Relaxed structures from a DFT study of Ta on C's site in Si2CN4 (Aea2)

They can include metastable forms and reference structures, such as a clean host or a free molecule. Learned potentials proposed many of the starting structures, and made any amorphous part.

A periodic cell (C11N48Si24Ta, charge -1), relaxed in HSE06:
84
Lattice="10.9346 0 0 5.4673 -6.963 -7.2743 5.4673 6.963 -7.2743" pbc="T T T"
C 16.369 0.024 -14.295
N 19.638 -0.993 -12.512
C 19.223 0.097 -12.081
N 13.838 -1.152 -11.844
C 13.69 0.041 -11.844
N 13.57 1.238 -11.775
N 18.877 1.185 -11.781
Si 13.148 -4.333 -9.699
Si 7.689 -4.071 -9.706
Si 15.847 -2.883 -9.67
Si 10.445 -2.805 -9.687
Si 16.951 2.736 -9.721
Si 11.446 2.872 -9.703
Si 8.698 4.185 -9.683
N 16.809 1.056 -9.582
Si 14.233 4.243 -9.616
C 16.452 -0.085 -9.506
C 10.938 0.036 -9.476
N 11.092 1.226 -9.462
N 10.772 -1.154 -9.448
N 16.118 -1.23 -9.397
N 15.661 3.509 -8.962
N 11.635 -3.8 -8.936
N 17.118 -3.779 -8.932
N 14.36 -3.314 -8.931
N 8.92 -3.151 -8.932
N 7.507 3.179 -8.946
N 12.934 3.282 -8.949
N 10.213 3.814 -8.938
Si 11.45 -4.131 -7.261
Si 8.709 -2.833 -7.25
Si 14.193 -2.845 -7.292
Si 7.723 2.763 -7.275
Si 13.12 2.8 -7.311
Si 15.979 3.927 -7.319
Si 10.386 4.167 -7.262
Si 5.933 -4.179 -7.235
C 13.541 -0.051 -7.162
N 13.386 1.136 -7.184
N 13.665 -1.243 -7.108
C 8.305 -0.016 -7.077
N 8.326 1.181 -7.139
N 5.623 5.459 -7.119
Ta 15.216 6.733 -7.139
N 11.05 -5.75 -6.964
N 8.301 -1.212 -6.98
N 10.764 5.797 -7.006
N 5.281 -5.669 -6.915
N 7.502 -3.815 -6.507
N 12.987 -3.827 -6.509
N 10.242 -3.146 -6.498
N 15.725 -3.024 -6.528
N 6.184 2.874 -6.524
N 11.632 3.22 -6.521
N 14.418 3.609 -6.532
N 8.876 3.804 -6.507
Si 14.285 4.173 -4.938
Si 7.672 -4.106 -4.814
Si 13.104 -4.079 -4.831
Si 4.929 -2.767 -4.844
Si 10.376 -2.741 -4.823
Si 6.01 2.77 -4.822
Si 11.497 2.9 -4.84
Si 8.7 4.161 -4.825
N 10.791 -1.109 -4.604
C 11.032 0.067 -4.6
N 11.307 1.236 -4.563
N 5.283 -1.168 -4.45
C 5.406 0.024 -4.464
N 5.489 1.217 -4.42
N 6.135 -3.757 -4.103
N 11.598 -3.744 -4.098
N 3.41 -3.167 -4.089
N 8.85 -3.043 -4.07
N 7.509 3.166 -4.082
N 12.981 3.428 -4.083
N 4.813 3.839 -4.107
N 10.228 3.783 -4.09
N 7.906 0.962 -2.428
C 2.737 0.053 -2.276
N 2.632 1.247 -2.34
N 2.859 -1.141 -2.197
N 8.787 -1.136 -1.638
C 8.552 0.201 -1.605

A periodic cell (C11N48Si24Ta, charge -2, net moment 1 μB), relaxed in HSE06:
84
Lattice="10.9346 0 0 5.4673 -6.963 -7.2743 5.4673 6.963 -7.2743" pbc="T T T"
Ta 20.634 -0.171 -14.349
C 16.347 0.032 -14.311
N 19.621 -1.049 -12.543
C 19.338 0.202 -12.446
N 13.834 -1.143 -11.836
C 13.691 0.051 -11.845
N 13.577 1.249 -11.784
N 18.829 1.111 -11.746
Si 13.145 -4.331 -9.697
Si 7.688 -4.069 -9.709
Si 15.846 -2.871 -9.667
Si 10.441 -2.805 -9.699
Si 16.95 2.744 -9.713
Si 11.451 2.875 -9.702
Si 8.697 4.171 -9.699
Si 14.238 4.262 -9.597
N 10.765 -1.15 -9.459
C 16.422 -0.069 -9.469
C 10.932 0.039 -9.492
N 16.759 1.077 -9.494
N 11.098 1.227 -9.474
N 16.085 -1.217 -9.393
N 15.675 3.548 -8.951
N 11.637 -3.783 -8.937
N 17.127 -3.751 -8.93
N 14.363 -3.322 -8.929
N 8.925 -3.157 -8.928
N 7.507 3.186 -8.939
N 12.939 3.278 -8.944
N 10.213 3.814 -8.937
Si 11.455 -4.126 -7.263
Si 14.187 -2.87 -7.283
Si 7.721 2.77 -7.273
Si 13.11 2.781 -7.304
Si 15.959 3.927 -7.284
Si 10.383 4.173 -7.261
Si 5.949 -4.172 -7.236
Si 8.725 -2.822 -7.249
C 13.503 -0.077 -7.175
N 13.299 1.102 -7.212
N 13.667 -1.263 -7.108
C 8.331 0 -7.088
N 8.362 1.198 -7.142
N 5.355 -5.672 -6.952
N 10.991 -5.738 -7.009
N 8.319 -1.196 -6.995
N 5.555 5.449 -7.004
N 10.756 5.803 -7.007
N 7.513 -3.786 -6.5
N 12.983 -3.845 -6.51
N 10.252 -3.136 -6.492
N 15.726 -3.031 -6.528
N 6.185 2.849 -6.524
N 11.622 3.222 -6.516
N 14.418 3.524 -6.509
N 8.87 3.817 -6.503
Si 14.274 4.203 -4.946
Si 13.121 -4.2 -4.828
Si 7.68 -4.088 -4.81
Si 4.911 -2.785 -4.844
Si 10.399 -2.756 -4.81
Si 6.004 2.764 -4.822
Si 11.495 2.903 -4.833
Si 8.696 4.168 -4.821
N 10.813 -1.119 -4.593
C 11.028 0.062 -4.594
N 11.273 1.238 -4.563
N 5.256 -1.177 -4.46
C 5.399 0.012 -4.464
N 5.504 1.203 -4.41
N 11.607 -3.768 -4.094
N 6.143 -3.746 -4.099
N 3.404 -3.2 -4.093
N 8.862 -3.038 -4.057
N 7.507 3.169 -4.083
N 12.981 3.401 -4.083
N 4.806 3.817 -4.105
N 10.225 3.791 -4.087
N 7.896 0.964 -2.428
C 2.731 0.047 -2.277
N 2.614 1.241 -2.322
N 2.865 -1.147 -2.218
N 8.761 -1.123 -1.618
C 8.511 0.205 -1.572

A periodic cell (C11N48Si24Ta, charge -3), relaxed in HSE06 with forces of up to 0.70 eV/Å left:
84
Lattice="10.9346 0 0 5.4673 -6.963 -7.2743 5.4673 6.963 -7.2743" pbc="T T T"
Ta 12.203 0.026 -14.377
C 16.417 -0.012 -14.348
C 13.367 0.032 -12.452
N 13.807 -1.077 -11.883
C 19.094 -0.06 -11.891
N 18.94 1.131 -11.881
N 13.564 1.205 -11.869
N 19.214 -1.258 -11.839
Si 13.15 -4.139 -9.718
Si 10.39 -2.85 -9.713
Si 15.841 -2.754 -9.713
Si 11.435 2.826 -9.722
Si 16.956 2.841 -9.694
Si 14.194 4.118 -9.697
Si 8.716 4.307 -9.726
Si 7.615 -4.286 -9.609
N 10.702 -1.193 -9.492
C 10.906 -0.009 -9.504
C 16.407 0.04 -9.458
N 11.085 1.176 -9.45
N 16.067 -1.104 -9.403
N 16.781 1.179 -9.441
N 17.088 -3.63 -8.952
N 8.906 -3.276 -8.951
N 10.222 3.789 -8.956
N 11.639 -3.77 -8.947
N 14.348 -3.185 -8.945
N 12.937 3.202 -8.938
N 7.498 3.306 -8.947
N 15.668 3.68 -8.936
Si 11.469 -4.152 -7.277
Si 5.935 -4.023 -7.261
Si 8.737 -2.809 -7.298
Si 14.16 -2.793 -7.28
Si 7.685 2.848 -7.298
Si 13.119 2.826 -7.27
Si 10.388 4.135 -7.283
Si 15.923 4.089 -7.251
N 8.497 -1.135 -7.168
C 8.351 0.052 -7.186
N 8.239 1.245 -7.174
N 11.085 -5.783 -7.06
N 13.561 -1.21 -7.104
C 13.53 -0.012 -7.098
N 13.473 1.184 -7.045
N 5.597 5.578 -6.99
N 10.833 5.76 -7.047
N 5.486 -5.546 -6.883
N 12.988 -3.822 -6.523
N 7.471 -3.602 -6.509
N 10.249 -3.192 -6.525
N 15.688 -2.935 -6.541
N 6.138 2.95 -6.533
N 11.607 3.174 -6.503
N 14.36 3.733 -6.507
N 8.877 3.823 -6.533
Si 7.658 -4.191 -4.879
Si 8.682 4.312 -4.861
Si 13.152 -4.174 -4.843
Si 4.927 -2.786 -4.847
Si 10.387 -2.835 -4.844
Si 6.026 2.781 -4.835
Si 11.428 2.826 -4.816
Si 14.179 4.072 -4.829
N 10.78 -1.192 -4.625
C 10.888 0.002 -4.62
N 10.974 1.2 -4.585
N 5.364 -1.179 -4.536
C 5.498 0.004 -4.483
N 5.667 1.189 -4.379
N 6.14 -3.757 -4.103
N 11.627 -3.789 -4.106
N 3.423 -3.2 -4.106
N 8.872 -3.151 -4.103
N 12.981 3.055 -4.064
N 7.529 3.204 -4.107
N 4.778 3.75 -4.11
N 10.233 3.851 -4.114
N 3.045 -0.988 -2.497
C 8.229 -0.006 -2.186
N 8.03 1.178 -2.203
N 8.415 -1.191 -2.139
N 2.202 1.096 -1.657
C 2.444 -0.232 -1.625

A periodic cell (C11N48Si24Ta, charge -5), relaxed in HSE06 with forces of up to 0.35 eV/Å left:
84
Lattice="10.9346 0 0 5.4673 -6.963 -7.2743 5.4673 6.963 -7.2743" pbc="T T T"
C 16.404 -0.001 -14.274
N 13.413 1.164 -11.959
N 13.73 -1.211 -11.86
N 19.394 -1.166 -11.946
C 13.57 -0.024 -11.943
C 19.239 0.022 -11.94
N 19.078 1.21 -11.866
Si 13.199 -4.359 -9.67
Si 7.688 -4.137 -9.692
Si 10.462 -2.855 -9.691
Si 15.823 -2.756 -9.725
Si 16.984 2.759 -9.723
Si 11.412 2.853 -9.691
Si 14.185 4.14 -9.692
Si 8.678 4.362 -9.668
N 10.879 -1.201 -9.486
N 15.835 -1.053 -9.527
C 10.938 -0.001 -9.505
C 16.405 0.002 -9.536
N 16.974 1.058 -9.508
N 10.996 1.198 -9.482
N 17.186 -3.41 -8.962
N 15.621 3.415 -8.961
N 11.667 -3.819 -8.923
N 14.365 -3.242 -8.944
N 8.952 -3.138 -8.936
N 12.922 3.14 -8.937
N 7.506 3.25 -8.944
N 10.208 3.817 -8.924
N 16.445 -5.558 -7.349
Si 5.987 -4.008 -7.349
Si 8.781 -2.791 -7.261
Si 14.188 -2.845 -7.29
Si 7.685 2.845 -7.293
Si 13.093 2.791 -7.262
Si 15.886 4.009 -7.346
N 16.366 5.558 -7.339
Si 11.464 -4.138 -7.239
Si 10.407 4.136 -7.24
N 13.652 -1.242 -7.093
C 8.312 0.047 -7.088
C 13.564 -0.047 -7.087
N 13.476 1.146 -7.057
N 8.221 1.241 -7.106
N 8.401 -1.146 -7.049
N 11.053 -5.77 -6.946
N 10.821 5.767 -6.947
N 13.001 -3.821 -6.508
N 7.507 -3.685 -6.519
N 10.286 -3.121 -6.48
N 15.714 -3.019 -6.52
N 6.159 3.014 -6.521
N 11.588 3.119 -6.482
N 14.364 3.686 -6.518
N 8.87 3.82 -6.507
Si 7.65 -4.126 -4.869
Si 14.224 4.124 -4.867
Si 13.162 -4.127 -4.824
Si 4.917 -2.781 -4.832
Si 6.021 2.779 -4.832
Si 8.712 4.125 -4.824
Si 10.424 -2.677 -4.745
Si 11.449 2.674 -4.746
N 5.385 -1.192 -4.532
C 5.471 -0.001 -4.529
N 5.559 1.19 -4.52
N 10.763 -1.153 -4.316
N 11.109 1.151 -4.314
N 6.122 -3.789 -4.105
N 11.63 -3.833 -4.117
N 8.888 -3.25 -4.101
N 3.412 -3.128 -4.075
N 7.526 3.127 -4.077
N 12.984 3.249 -4.101
N 4.817 3.786 -4.105
N 10.244 3.83 -4.118
C 10.939 -0.002 -3.67
N 8.333 -1.25 -2.177
N 2.972 -1.005 -2.221
N 7.982 1.012 -2.221
N 2.602 1.254 -2.176
C 2.144 0.019 -2.041
C 8.8 -0.02 -2.041
Ta 10.941 -0.009 -1.294

A periodic cell (C11N48Si24Ta, charge -4, net moment 1 μB), relaxed in HSE06 with forces of up to 0.16 eV/Å left:
84
Lattice="10.9346 0 0 5.4673 -6.963 -7.2743 5.4673 6.963 -7.2743" pbc="T T T"
C 16.409 -0.003 -14.28
N 13.759 -1.203 -11.866
N 19.371 -1.177 -11.927
C 13.593 -0.016 -11.935
C 19.214 0.012 -11.927
N 13.434 1.171 -11.938
N 19.045 1.198 -11.863
Si 13.203 -4.34 -9.673
Si 7.682 -4.157 -9.677
Si 10.458 -2.856 -9.687
Si 15.829 -2.763 -9.707
Si 16.982 2.768 -9.705
Si 11.42 2.851 -9.688
Si 14.19 4.151 -9.682
Si 8.678 4.337 -9.672
N 10.844 -1.199 -9.469
N 15.873 -1.07 -9.519
C 10.938 -0.002 -9.492
C 16.4 0.004 -9.527
N 16.926 1.079 -9.497
N 11.031 1.196 -9.468
N 11.672 -3.815 -8.93
N 17.172 -3.459 -8.948
N 8.947 -3.164 -8.937
N 14.365 -3.23 -8.937
N 7.514 3.229 -8.936
N 12.933 3.155 -8.935
N 15.642 3.477 -8.948
N 10.209 3.812 -8.928
N 5.518 -5.581 -7.257
Si 11.479 -4.151 -7.256
Si 5.984 -4.02 -7.319
Si 8.777 -2.806 -7.268
Si 14.192 -2.835 -7.283
Si 7.682 2.834 -7.282
Si 13.1 2.801 -7.264
Si 15.889 4.031 -7.316
Si 10.399 4.147 -7.253
N 16.337 5.598 -7.248
N 8.437 -1.155 -7.057
N 13.672 -1.229 -7.084
C 8.311 0.034 -7.08
C 13.562 -0.037 -7.078
N 8.191 1.226 -7.072
N 11.076 -5.775 -6.956
N 13.443 1.153 -7.04
N 10.808 5.769 -6.952
N 13.002 -3.814 -6.506
N 7.51 -3.69 -6.513
N 10.283 -3.157 -6.492
N 15.717 -3.018 -6.514
N 6.158 3.03 -6.516
N 11.592 3.146 -6.491
N 14.364 3.692 -6.513
N 8.875 3.811 -6.509
Si 7.651 -4.127 -4.862
Si 14.223 4.123 -4.86
Si 13.167 -4.132 -4.825
Si 4.924 -2.781 -4.825
Si 10.413 -2.757 -4.787
Si 6.019 2.784 -4.829
Si 11.46 2.756 -4.781
Si 8.709 4.129 -4.829
N 5.366 -1.189 -4.507
N 10.76 -1.167 -4.466
C 5.471 0 -4.52
N 5.575 1.19 -4.526
N 11.103 1.182 -4.406
N 6.132 -3.786 -4.098
N 11.636 -3.812 -4.102
N 8.894 -3.238 -4.095
N 3.417 -3.14 -4.076
N 7.525 3.136 -4.077
N 12.983 3.229 -4.092
N 4.809 3.785 -4.097
N 10.241 3.82 -4.105
C 10.935 -0.003 -4.007
N 8.392 -1.226 -2.201
N 2.945 -1.032 -2.228
N 8.009 1.032 -2.237
N 2.535 1.223 -2.176
C 2.108 -0.025 -2.034
C 8.827 0.011 -2.039
Ta 10.939 0.005 -1.198

A periodic cell (C11N48Si24Ta, charge +1), relaxed in DD-RSH-CAM:
84
Lattice="10.9346 0 0 5.4673 -6.963 -7.2743 5.4673 6.963 -7.2743" pbc="T T T"
C 16.385 0.022 -14.336
N 19.693 -0.977 -12.5
C 19.243 0.115 -12.096
N 13.858 -1.139 -11.888
C 13.695 0.042 -11.858
N 18.877 1.196 -11.854
N 13.545 1.227 -11.771
Si 7.677 -4.099 -9.701
Si 13.115 -4.088 -9.683
Si 10.394 -2.781 -9.68
Si 15.87 -2.845 -9.672
Si 16.98 2.74 -9.712
Si 11.446 2.864 -9.68
Si 8.705 4.18 -9.663
N 16.796 1.078 -9.585
Si 14.264 4.128 -9.618
N 10.668 -1.123 -9.504
C 16.456 -0.06 -9.516
C 10.92 0.046 -9.485
N 16.134 -1.202 -9.42
N 11.159 1.212 -9.436
N 17.109 -3.77 -8.927
N 11.631 -3.718 -8.909
N 14.376 -3.261 -8.902
N 8.908 -3.197 -8.913
N 7.509 3.183 -8.914
N 12.94 3.309 -8.917
N 15.695 3.529 -8.92
N 10.217 3.799 -8.919
Si 5.906 -4.202 -7.255
Si 7.742 2.723 -7.26
Si 13.116 2.812 -7.279
Si 15.994 3.85 -7.262
Si 10.385 4.168 -7.253
Si 11.439 -4.116 -7.24
Si 8.679 -2.868 -7.239
Si 14.198 -2.802 -7.25
N 11.144 -5.769 -7.064
N 16.108 -5.726 -7.111
N 13.751 -1.186 -7.086
C 8.28 -0.059 -7.075
C 13.6 -0.007 -7.131
N 8.286 1.132 -7.131
N 13.436 1.173 -7.144
N 5.643 5.42 -7.104
Ta 15.265 6.602 -7.106
N 8.289 -1.248 -6.978
N 10.735 5.809 -7.019
N 7.463 -3.853 -6.499
N 12.964 -3.762 -6.495
N 10.203 -3.195 -6.471
N 15.706 -3.102 -6.496
N 6.201 2.854 -6.481
N 11.642 3.248 -6.504
N 14.415 3.671 -6.534
N 8.89 3.766 -6.492
Si 14.277 4.168 -4.91
Si 7.656 -4.125 -4.808
Si 13.106 -4.048 -4.824
Si 4.927 -2.787 -4.828
Si 10.38 -2.742 -4.821
Si 6.02 2.75 -4.783
Si 11.489 2.893 -4.835
Si 8.728 4.182 -4.835
N 10.739 -1.1 -4.624
C 11.001 0.066 -4.631
N 11.265 1.23 -4.591
N 5.261 -1.161 -4.533
C 5.462 0.006 -4.462
N 5.668 1.174 -4.319
N 6.144 -3.746 -4.072
N 11.611 -3.715 -4.075
N 3.421 -3.183 -4.063
N 7.511 3.224 -4.062
N 12.98 3.405 -4.08
N 4.797 3.795 -4.091
N 10.228 3.779 -4.074
N 8.858 -3.069 -4.043
C 2.72 0.035 -2.277
N 7.941 1.135 -2.266
N 2.571 1.217 -2.342
N 2.879 -1.146 -2.196
C 8.326 0.048 -2.083
N 8.806 -1.055 -1.722

A periodic cell (C11N48Si24Ta, net moment 1 μB), relaxed in DD-RSH-CAM with forces of up to 0.23 eV/Å left:
84
Lattice="10.9346 0 0 5.4673 -6.963 -7.2743 5.4673 6.963 -7.2743" pbc="T T T"
C 16.375 0.022 -14.328
N 19.654 -0.99 -12.52
C 19.225 0.101 -12.11
N 13.852 -1.145 -11.879
C 13.683 0.036 -11.867
N 18.876 1.187 -11.853
N 13.534 1.222 -11.797
Si 13.134 -4.206 -9.679
Si 7.679 -4.088 -9.699
Si 15.857 -2.856 -9.671
Si 10.416 -2.794 -9.682
Si 16.965 2.74 -9.714
Si 11.446 2.865 -9.686
Si 8.7 4.18 -9.669
N 16.802 1.069 -9.596
Si 14.25 4.178 -9.612
N 10.693 -1.132 -9.492
C 16.45 -0.066 -9.525
C 10.921 0.041 -9.491
N 11.135 1.213 -9.458
N 16.117 -1.204 -9.428
N 17.116 -3.754 -8.925
N 11.637 -3.745 -8.914
N 14.372 -3.282 -8.909
N 8.917 -3.19 -8.917
N 7.502 3.188 -8.921
N 12.933 3.297 -8.924
N 15.679 3.515 -8.931
N 10.21 3.797 -8.921
Si 14.197 -2.819 -7.265
Si 7.729 2.742 -7.262
Si 13.109 2.8 -7.289
Si 15.975 3.876 -7.279
Si 10.381 4.168 -7.253
Si 5.917 -4.187 -7.247
Si 11.442 -4.122 -7.247
Si 8.694 -2.854 -7.243
C 13.567 -0.029 -7.15
N 13.387 1.148 -7.169
N 13.726 -1.207 -7.1
C 8.291 -0.04 -7.088
N 8.282 1.15 -7.143
N 5.59 5.433 -7.106
Ta 15.228 6.681 -7.145
N 11.108 -5.766 -7.031
N 16.172 -5.699 -7.039
N 8.314 -1.228 -6.997
N 10.732 5.807 -7.025
N 7.473 -3.819 -6.497
N 12.967 -3.777 -6.498
N 10.215 -3.184 -6.476
N 15.711 -3.075 -6.504
N 6.196 2.875 -6.493
N 11.635 3.243 -6.506
N 14.412 3.617 -6.524
N 8.885 3.773 -6.49
Si 14.277 4.161 -4.923
Si 7.659 -4.118 -4.811
Si 13.106 -4.062 -4.828
Si 4.924 -2.781 -4.833
Si 10.375 -2.747 -4.818
Si 6.017 2.758 -4.796
Si 11.489 2.891 -4.835
Si 8.713 4.169 -4.823
N 10.745 -1.104 -4.623
C 11.001 0.063 -4.627
N 11.272 1.225 -4.593
N 5.26 -1.165 -4.508
C 5.434 0.01 -4.473
N 5.589 1.188 -4.378
N 6.141 -3.743 -4.078
N 11.612 -3.72 -4.08
N 3.418 -3.185 -4.067
N 7.507 3.198 -4.062
N 12.978 3.405 -4.079
N 4.798 3.806 -4.094
N 10.226 3.774 -4.077
N 8.858 -3.077 -4.047
C 2.719 0.04 -2.279
N 7.903 1.063 -2.337
N 2.573 1.223 -2.337
N 2.876 -1.143 -2.206
N 8.81 -1.11 -1.668
C 8.456 0.137 -1.743

A periodic cell (C11N48Si24Ta, charge -1), relaxed in DD-RSH-CAM with forces of up to 0.27 eV/Å left:
84
Lattice="10.9346 0 0 5.4673 -6.963 -7.2743 5.4673 6.963 -7.2743" pbc="T T T"
C 16.38 0.021 -14.323
N 19.628 -1.003 -12.506
C 19.214 0.091 -12.103
N 13.862 -1.142 -11.871
C 13.685 0.039 -11.873
N 13.535 1.225 -11.814
N 18.874 1.182 -11.842
Si 13.16 -4.305 -9.683
Si 7.686 -4.082 -9.694
Si 15.852 -2.865 -9.666
Si 10.44 -2.81 -9.683
Si 16.953 2.745 -9.712
Si 11.451 2.865 -9.691
Si 8.701 4.179 -9.672
N 16.807 1.066 -9.593
Si 14.239 4.237 -9.598
N 10.732 -1.146 -9.48
C 16.454 -0.069 -9.528
C 10.93 0.032 -9.499
N 11.112 1.21 -9.484
N 16.121 -1.207 -9.437
N 11.647 -3.772 -8.92
N 17.126 -3.745 -8.92
N 14.372 -3.291 -8.914
N 8.929 -3.184 -8.917
N 7.5 3.192 -8.929
N 12.933 3.281 -8.93
N 15.666 3.506 -8.941
N 10.209 3.791 -8.921
Si 11.456 -4.13 -7.254
Si 14.201 -2.826 -7.277
Si 7.72 2.763 -7.264
Si 13.114 2.799 -7.295
Si 15.97 3.915 -7.299
Si 10.384 4.167 -7.253
Si 5.93 -4.169 -7.233
Si 8.715 -2.84 -7.243
C 13.549 -0.037 -7.159
N 13.36 1.137 -7.177
N 13.711 -1.216 -7.11
C 8.307 -0.02 -7.097
N 8.28 1.169 -7.149
N 5.58 5.447 -7.104
Ta 15.219 6.747 -7.15
N 11.096 -5.766 -7
N 5.294 -5.671 -6.955
N 8.351 -1.208 -7.015
N 10.738 5.806 -7.035
N 7.487 -3.784 -6.494
N 12.978 -3.784 -6.497
N 10.232 -3.18 -6.48
N 15.72 -3.04 -6.508
N 6.193 2.896 -6.504
N 11.637 3.241 -6.505
N 14.416 3.591 -6.518
N 8.886 3.781 -6.49
Si 14.282 4.156 -4.929
Si 7.669 -4.103 -4.81
Si 13.11 -4.073 -4.828
Si 4.927 -2.77 -4.832
Si 10.376 -2.752 -4.815
Si 6.021 2.767 -4.81
Si 11.492 2.888 -4.834
Si 8.709 4.163 -4.816
N 10.765 -1.109 -4.631
C 11.009 0.059 -4.625
N 11.282 1.222 -4.593
N 5.258 -1.163 -4.473
C 5.418 0.017 -4.48
N 5.54 1.198 -4.438
N 6.144 -3.738 -4.082
N 11.615 -3.727 -4.082
N 3.42 -3.187 -4.07
N 7.508 3.189 -4.064
N 12.981 3.4 -4.076
N 4.803 3.808 -4.095
N 10.23 3.771 -4.076
N 8.863 -3.073 -4.047
N 7.916 0.996 -2.401
C 2.725 0.042 -2.275
N 2.58 1.226 -2.325
N 2.884 -1.14 -2.214
N 8.788 -1.127 -1.65
C 8.545 0.205 -1.607

A periodic cell (C11N48Si24Ta, charge -2, net moment 1 μB), relaxed in DD-RSH-CAM with forces of up to 0.19 eV/Å left:
84
Lattice="10.9346 0 0 5.4673 -6.963 -7.2743 5.4673 6.963 -7.2743" pbc="T T T"
Ta 20.633 -0.168 -14.363
C 16.361 0.025 -14.335
N 19.617 -1.051 -12.544
C 19.331 0.193 -12.451
N 13.86 -1.136 -11.867
C 13.686 0.046 -11.874
N 18.83 1.12 -11.788
N 13.542 1.233 -11.821
Si 13.157 -4.306 -9.679
Si 7.685 -4.079 -9.699
Si 15.852 -2.858 -9.662
Si 10.436 -2.809 -9.693
Si 16.95 2.752 -9.703
Si 11.453 2.867 -9.69
Si 8.699 4.166 -9.688
Si 14.239 4.252 -9.584
N 10.731 -1.144 -9.482
C 16.43 -0.058 -9.495
C 10.925 0.035 -9.509
N 16.762 1.083 -9.512
N 11.116 1.212 -9.493
N 16.096 -1.201 -9.435
N 11.646 -3.762 -8.923
N 17.133 -3.725 -8.918
N 14.372 -3.295 -8.914
N 8.933 -3.187 -8.915
N 7.501 3.198 -8.923
N 12.934 3.277 -8.923
N 15.672 3.536 -8.933
N 10.208 3.79 -8.92
Si 11.459 -4.128 -7.256
Si 14.192 -2.85 -7.27
Si 7.715 2.77 -7.263
Si 13.109 2.783 -7.288
Si 15.953 3.924 -7.272
Si 10.382 4.168 -7.252
Si 5.94 -4.167 -7.233
Si 8.723 -2.833 -7.243
C 13.517 -0.06 -7.168
N 13.29 1.107 -7.2
N 13.712 -1.232 -7.108
C 8.323 -0.008 -7.104
N 8.303 1.182 -7.149
N 11.045 -5.758 -7.036
N 5.35 -5.673 -6.984
N 8.363 -1.196 -7.026
N 5.523 5.446 -7.008
N 10.731 5.807 -7.035
N 7.496 -3.764 -6.486
N 12.974 -3.802 -6.498
N 10.237 -3.175 -6.477
N 15.717 -3.046 -6.508
N 6.191 2.879 -6.505
N 11.629 3.238 -6.501
N 14.416 3.527 -6.499
N 8.881 3.79 -6.488
Si 14.271 4.198 -4.936
Si 13.125 -4.187 -4.826
Si 7.676 -4.088 -4.804
Si 4.913 -2.785 -4.831
Si 10.397 -2.766 -4.805
Si 6.014 2.767 -4.81
Si 11.491 2.891 -4.826
Si 8.703 4.166 -4.814
N 10.783 -1.117 -4.622
C 11.008 0.055 -4.62
N 11.258 1.223 -4.593
N 5.239 -1.169 -4.481
C 5.414 0.009 -4.482
N 5.554 1.188 -4.434
N 11.619 -3.75 -4.078
N 6.15 -3.73 -4.079
N 3.414 -3.209 -4.076
N 7.505 3.191 -4.061
N 12.978 3.384 -4.075
N 4.796 3.793 -4.093
N 10.223 3.775 -4.072
N 8.873 -3.067 -4.04
N 7.908 0.996 -2.4
C 2.723 0.039 -2.276
N 2.571 1.222 -2.313
N 2.892 -1.143 -2.23
N 8.757 -1.122 -1.634
C 8.516 0.204 -1.579

A periodic cell (C11N48Si24Ta, charge -3), relaxed in DD-RSH-CAM with forces of up to 0.28 eV/Å left:
84
Lattice="10.9346 0 0 5.4673 -6.963 -7.2743 5.4673 6.963 -7.2743" pbc="T T T"
Ta 12.184 0.029 -14.399
C 16.415 -0.009 -14.365
C 13.356 0.024 -12.474
N 19.251 -1.238 -11.868
N 13.807 -1.084 -11.926
C 19.103 -0.052 -11.914
N 18.922 1.128 -11.903
N 13.538 1.195 -11.9
Si 13.153 -4.14 -9.704
Si 10.394 -2.845 -9.699
Si 15.841 -2.76 -9.706
Si 11.44 2.825 -9.713
Si 16.948 2.833 -9.687
Si 14.197 4.119 -9.691
Si 8.71 4.282 -9.705
Si 7.616 -4.274 -9.595
N 10.697 -1.184 -9.506
C 10.916 -0.009 -9.519
C 16.396 0.036 -9.488
N 11.111 1.167 -9.473
N 16.759 1.17 -9.471
N 16.062 -1.103 -9.44
N 11.648 -3.756 -8.929
N 17.098 -3.606 -8.933
N 8.915 -3.275 -8.931
N 14.358 -3.199 -8.926
N 12.932 3.223 -8.922
N 7.489 3.284 -8.929
N 15.662 3.666 -8.923
N 10.216 3.762 -8.938
Si 11.475 -4.153 -7.265
Si 8.749 -2.807 -7.282
Si 14.167 -2.788 -7.268
Si 7.682 2.834 -7.282
Si 13.115 2.831 -7.259
Si 10.384 4.138 -7.274
Si 5.948 -3.997 -7.248
N 8.528 -1.133 -7.166
C 8.341 0.04 -7.178
N 8.184 1.219 -7.161
Si 15.92 4.081 -7.243
N 11.121 -5.793 -7.076
N 13.611 -1.191 -7.119
C 13.534 -0.004 -7.114
N 13.433 1.182 -7.068
N 10.793 5.774 -7.071
N 5.572 5.58 -7.017
N 5.522 -5.523 -6.896
N 12.981 -3.793 -6.504
N 7.475 -3.579 -6.495
N 10.248 -3.211 -6.509
N 15.684 -2.947 -6.519
N 6.149 2.981 -6.511
N 11.616 3.205 -6.486
N 14.368 3.709 -6.49
N 8.886 3.789 -6.52
Si 7.656 -4.193 -4.877
Si 8.678 4.303 -4.858
Si 13.152 -4.169 -4.832
Si 4.923 -2.783 -4.83
Si 10.387 -2.836 -4.835
Si 6.026 2.785 -4.821
Si 11.433 2.828 -4.808
Si 14.183 4.078 -4.821
N 10.752 -1.183 -4.645
C 10.898 0 -4.641
N 11.026 1.186 -4.615
N 5.324 -1.166 -4.545
C 5.49 0.006 -4.503
N 5.686 1.18 -4.418
N 11.636 -3.768 -4.089
N 6.152 -3.734 -4.087
N 3.429 -3.216 -4.083
N 8.883 -3.18 -4.088
N 7.518 3.218 -4.085
N 4.77 3.734 -4.087
N 10.217 3.821 -4.098
N 12.972 3.09 -4.045
N 3.038 -1.016 -2.465
N 8.433 -1.18 -2.173
C 8.229 -0.005 -2.208
N 8.012 1.169 -2.219
N 2.201 1.096 -1.69
C 2.434 -0.229 -1.639
